Q: What does r2SCAN+rVV10 give for tetragonal PbTiO3?
A: The atomic volume is 13 Å3/atom.
In the lab, it shows a volume of 12.63 Å³/atom (diffraction).

Q: What does r2SCAN give for CdSO4 (I-4)?
A: The atomic volume is 15 Å3/atom.
Experiment gives CdSO4 (Pmn21) a volume of 12.12 Å³/atom (diffraction).

Q: What does r2SCAN+rVV10 give for SnSi2O6 (C2/c)?
A: The atomic volume is 12 Å3/atom.

Task: estimate the r2SCAN+U result for Ba3Ni2F14 (C2/m).
Answer: atomic volume 14 Å3/atom